We ran r2SCAN+D3(BJ) on SrLa2SnO6(001) surface (P21/c, No. 14) (thickness t = 12.0 Å) and found that its calculated band gap is 2.41 eV.
When substitutional Se on the O site (SeO) in tetragonal rutile SnO2 (6.25% Se substitution) is calculated with HSE, the calculated widest gap near the Fermi level is 1.543 eV and the calculated gap between filled and empty levels is 1.543 eV. Experimentally, undoped SnO2 (P42/mnm) has a band gap of 3.6 eV (300 K, optical).
We ran r2SCAN+SOC on substitutional Zr on the Nb site (ZrNb) in Sc2NbSi2 (P4/mbm, No. 127) (substituted fraction x = 1/6) and found that its density of states within about 0.4 eV of the Fermi level is 0.770 states/eV per atom.
We ran HSE06+D3(BJ) on the neutral S vacancy (VS) (site 6 of 8) in ordered ZrW0.5Mo0.5S4 (Pm, No. 6) (24-atom simulation cell) (remark: doubtful: the average over energy may be far from the value at the Fermi level itself, and can even change the other way) and found that its density of states within about 0.4 eV of the Fermi level is 0.263 states/eV per atom.
When CoNi2Zn(110) surface (P4/mmm, No. 123) (thickness t = 7.1 Å) is calculated with optPBE-vdW, the work function is 4.86 eV.
When a neutral H interstitial (H_i) in Rb2KRhCl6 (P-3m1, No. 164) (30-atom simulation cell) is calculated with PBEsol+DMFT, the largest lasting moment of a d shell in the paramagnet is 0.901 μB and the largest instantaneous moment of a d shell is 1.228 μB.
When MnCoPt2Ni2 (P2/m, No. 10) is calculated with HSE (remark: doubtful: it includes the strain energy of another functional's geometry), the energy of formation is -0.40 eV per atom.
We ran r²SCAN on TaGe2 (P3112) and found that its density of states within about 0.4 eV of the Fermi level is 0.302 states/eV per atom.
We ran r²SCAN on AcHO2(100) surface (P21/m, No. 11) (thickness t = 13.0 Å) and found that its ionization potential is 4.62 eV.
We ran PET-OMat-S (machine-learned potential) on the neutral I vacancy (VI) (site 3 of 3) in TlIn4I5 (R-3m, No. 166) (30-atom simulation cell, with respect to the elemental phases) and found that its defect formation energy is 2.12 eV.
When V3Cr3Ge2(10-10) surface (R32, No. 155) (thickness t = 9.4 Å) is calculated with PET-OMat-S (machine-learned potential), the surface energy is 2.43 J/m².
When a 2D slab of V2O5 (P21/c, No. 14) (1L) is calculated with HSE06+D3(BJ), the ionization potential is 9.95 eV.